Simulation summary

Compound, Space group, Case, Method, Remark, Net moment [μB per atom], experimental value
MnCrAl6, P4/mmm, -, r2SCAN, -, 0.58, -
RbCuGaF6, "P312, no. 149", -, r2SCAN, -, 0.11, -
KNaMnCl6, P312, -, LDA, -, 0.33, -
Co4Al3Ge, "Pmmm, no. 47", -1% uniaxial strain along [001], PBEsol, -, 0.17, -
LaMnPtGe2, I-4m2, "-3% biaxial strain in the (001) plane, other dimensions held", mBEEF, -, 0.00, -
zeta-dimanganese nitride, "Pbcn, no. 60", -, LDA, -, 1.46, -
Mn2RuSn, F-43m, spins up-up-down-down, r2SCAN, -, 0.00, -
TiBi2FeO6, "R3, no. 146", -, rev-vdW-DF2+U, -, 0.40, -
MnCo2In3, "P4/mmm, no. 123", -, HSE06, -, 1.11, -
CdNiO2, "Pmmm, no. 47", -, WC, -, 0.00, -
L12 CrPt3, -, -, MN15-L, -, 0.77, "saturation moment per atom = 0.545 μB (Cu3Au type, 0 K, ordered state)"
Fe6PtPd, "Fm-3m, no. 225", -, PBEsol+SOC, -, 2.05, -
MnFe4Pd2Ni, "P4/mmm, no. 123", "+2.4% uniaxial strain along [100], other dimensions held", TPSS, -, 2.04, -
Mn3Ga, P63/mmc, -, PBEsol+SOC, -, 0.78, "Mn3Ga (D022, I4/mmm): saturation moment per atom = 0.26 μB"
WRe2S4Se2, "P-6m2, no. 187", -, HSEsol, "doubtful: a missing or small moment may come from starting with too little spin, or none", 0.00, -
FeCo2Pd, "P4/mmm, no. 123", -, vdW-DF-cx, -, 1.60, -
PuSi, F-43m, -, PBEsol+SOC, not the ground state, 2.25, PuSi (Pnma): saturation moment per atom = 0.165 μB (saturation magnetisation)
TiMnRuAl, F-43m, spins parallel, r2SCAN, -, 0.54, -
AlB2-type CrB2, P6/mmm, +3% biaxial strain in the (0001) plane, PBEsol, -, 0.09, -
Ni3Co4Al, "P4/mmm, no. 123", -, MS0, -, 1.06, -
CoNi12Au3, "P4/mmm, no. 123", -, r2SCAN, -, 0.64, -
CaSb2RuO6, R3, -4.5% uniaxial strain along [0001], OFR2, -, 0.20, -
MnGe2, P4/mmm, spins alternating (100) planes, TM, -, 0.00, -
InNi4, "Immm, no. 71", spins alternating (110) planes, PBEsol, -, 0.00, -
YFeTl5, "I4/mmm, no. 139", -, AM05, -, 0.00, -
CrHfF6, "I4/mmm, no. 139", spins alternating (101) planes, PBEsol+U, -, 0.00, -
Mn3Si, Pm-3n, at 8 GPa, OFR2, -, 0.50, -
MnFeZrGe2, "I-4m2, no. 119", at 3 GPa, mTASK, -, 1.13, -
L12 Fe3Ga, "Pm-3m, no. 221", -1.5% uniaxial strain along [111], r2SCAN+SOC, -, 1.79, -
Fe3Al2Si, P-3m1, -1% biaxial strain in the (0001) plane, PBEsol, -, 0.14, -
Mn2GeCl6, "P-31m, no. 162", -, PBEsol+SOC, -, 1.11, -
BaVMnP2, "I-4m2, no. 119", -, HSE06, doubtful, 0.40, -